First-principles data

Task: estimate the GGA-PBEsol result for Ca$_2$PdPtN$_2$ (Pmmm).
Answer: density of states N(E) averaged over approximately E$_F$ ± 0.2 eV 0.380 states/eV per atom, Hill-averaged shear modulus G$_H$ 50.65 GPa, modulus of elasticity (Hill average) 131.9 GPa, polarization-averaged intraband plasma energy 4.570 eV, direction-averaged resistivity scaling figure of merit (ρ$_{0λ}$) 14.60 10⁻¹⁶ Ω m² and Poisson's ratio (Voigt–Reuss–Hill average) 0.302

Task: estimate the LDA result for Co$_3$PtGeSi$_3$ (R3).
Answer: calculated VBM–CBM gap 0.0 eV

Task: estimate the GGA-PBEsol result for MgZnAl (P$\bar{6}$2m) (remark: without LO-TO splitting).
Answer: highest phonon wavenumber at q = 0 (without LO–TO splitting) 297 cm-1

Q: What does GGA-PBEsol give for Ba2SnO4 (P21/m) (at 4 GPa)?
A: The lowest zone-center optical phonon frequency (negative if imaginary) is -68.06 cm-1, the average electronic part of the relative permittivity is 3.869 and the long-wavelength refractive index n$_∞$ averaged over polarisation directions is 1.967.

Task: estimate the HSE result for Ga4BAs5 (I-4m2) (+2% uniaxial strain along [100], other dimensions held).
Answer: average nearest-neighbor distance 2.378 Å, shortest B–neighbor distance in the first coordination shell 2.233 Å and maximum distance from B to its first-shell neighbors 2.265 Å

Task: estimate the r²SCAN result for TiRuAuPt (Pmmm) (remark: doubtful).
Answer: ρ(300 K) 26 μΩ·cm

Q: What does SevenNet-l3i5 (machine-learned potential) give for TiCo2In (Fm-3m)?
A: The volume per atom is 14 Å^3/atom.

Q: What does r²SCAN give for Ba2MgCaSe4 (P2/m)?
A: The lowest zone-center optical phonon frequency (negative if imaginary) is 54.97 cm-1, the average electronic part of the relative permittivity is 5.315 and the long-wavelength refractive index n$_∞$ averaged over polarisation directions is 2.305.

Task: estimate the MACE-MPA-0 (machine-learned potential) result for Ca$_2$In$_2$O$_5$ (I$\bar{4}$2m).
Answer: volume per atom 15 Å^3/atom

Task: estimate the OFR2 result for AgCu2I4 (I-4).
Answer: E$_{form}$ -0.4 eV per atom

Task: estimate the GGA-PBEsol result for Cu$_2$HgSnS$_4$ (I$\bar{4}$2m) (-2% uniaxial strain along [110]).
Answer: volume per atom 21 Å^3/atom

Task: estimate the r²SCAN result for SrMg$_4$Sc (F$\bar{4}$3m) (+2.4% uniaxial strain along [110]).
Answer: calculated VBM–CBM gap 0.0 eV

Q: What does r²SCAN+rVV10 give for Sr$_3$Sn$_2$O$_7$ (Cmmm)?
A: The volume per atom is 14 Å^3/atom.
Measurements on Sr3Sn2O7 (Cmcm) find a volume of 14.12 Å³/atom (diffraction).

Q: What does HSE give for Sn$_2$HfSiO$_8$ (Cmm2)?
A: The calculated minimum direct band gap is 3.886 eV.

Q: What does HSE give for Rb$_2$NaNbSe$_4$ (I$\bar{4}$2m)?
A: The E$_{form}$ is -1.2 eV per atom.

Task: estimate the r²SCAN result for LaCu$_5$ (F$\bar{4}$3m).
Answer: calculated VBM–CBM gap 0.0 eV
Experiment gives LaCu5 (Haucke compound, P6/mmm) a band gap of 0 eV (a metal, no gap).